Calculated properties

Mn₂Co₂MgO₈ in Imm2 was studied in r2SCAN+U, where its atomic volume equals 10.2 Å³/atom.
Within DFT-HSE06, S₇F₄₈P in Im3̄m is found to have a calculated band gap of 0.00 eV.
Within DFT-r2SCAN, BaGe6 in Cmcm is found to have an atomic volume of 23.1 Å³/atom. Experiment gives it a volume of 22.73 Å³/atom (293 K, diffraction).
As₂OS₂ in P4/nmm was studied in r2SCAN+rVV10, where its magnetic moment equals 0.00 Bohr magnetons per atom.
Within r2SCAN+rVV10, NiCrTe4 in C2/m is found to have an interlayer slip barrier per unit area of 4.05 meV Å⁻² and a sliding barrier ΔE_slide (larger value if there are two inequivalent gaps) of 4.05 meV Å⁻².
In₂Sc₄N in I4/mmm was studied in r2SCAN+rVV10, where its density equals 4.92 g/cm³, its energy above the lowest-energy combination of other phases equals 148 meV atom⁻¹, its cohesive energy (E_coh) equals 4.80 eV per atom and its DOS(EF) equals 0.55 per eV per atom.
Mn on Ge's site in GeSe2 in Fdd2 was studied in the study of a defect (r2SCAN+rVV10, along one configuration coordinate), where its FWHM of the defect emission band at 300 K equals 0.28 eV and its defect electron-phonon coupling strength (Huang-Rhys S) equals 10.9.
Within DFT-r2SCAN, Pt₂Ni₃ in P1̄ is found to have a density of 14.77 g/cm³, an energy above the lowest-energy combination of other phases of 39 meV atom⁻¹, a cohesive energy (E_coh) of 5.14 eV per atom and a DOS(EF) of 0.91 per eV per atom.
A Siᵢ center in SnCdCu₂Se₂S₂ in C2 was studied in r2SCAN, against HSE06's band edges, where its donor transition level below the conduction band minimum equals 0.56 eV and its energy separation between the deepest defect level and the nearest band edge equals 0.30 eV.
Within DFT-PBEsol, Bi₂ZnSr(105) in I4/mmm is found to have a workfunction of 3.67 eV.
pyrite-type platinum diantimonide in Pa3̄ was studied in r2SCAN+rVV10, where its magnetic moment equals 0.00 Bohr magnetons per atom.
Within DFT (LDA), Zn₃Zr in P6₃/mmc is found to have a magnetic moment of 0.00 Bohr magnetons per atom.
Within DFT-r2SCAN, the (20-21) surface of Hf2Zr6N in P-3m1 is found to have a surface formation energy of 1.86 J/m2.
Within DFT-r2SCAN, Al₄Ag₄Y₃ in Immm is found to have a bulk modulus B of 82 GPa.
cobalt monoboride (CoB) in Pnma was studied in DFT-r2SCAN, where its density equals 7.67 g/cm³, its energy above the lowest-energy combination of other phases equals -128 meV atom⁻¹ and its cohesive energy (E_coh) equals 5.75 eV per atom. When it is measured, the density is 7.25 g/cm³ (291 K).
GaLiCs₂P₂ in Ibam was studied in r2SCAN+rVV10, where its heat of formation equals -0.68 eV per atom.